DFT results

Crystal	Space group	Method	Volume [Å^3/atom]	measured
PaCu₄Al₂	I4/mmm	DFT (r2SCAN)	14.7	-
DyCo3Si2	P6/mmm	DFT (r2SCAN)	13.3	-
EuCo9Si2	I41/amd	DFT (r2SCAN)	12.4	-
Sn₂Se₃	P-3m1	r2SCAN+rVV10	26.1	-
Y₂AlTe	Cmcm	hybrid DFT (HSE06)	27.1	-
Nd₂Mn₃Sb₄S₁₂	P-1	DFT (r2SCAN)	22.4	Nd2Mn3Sb4S12 (C2/m): volume = 22.25 Å³/atom (293 K, diffraction)
In3CrO6	Ia-3	r2SCAN+U	12.3	-
Li₈SiO₆	P6₃cm	hybrid DFT (HSE06)	8.9	volume = 9.03 Å³/atom (diffraction)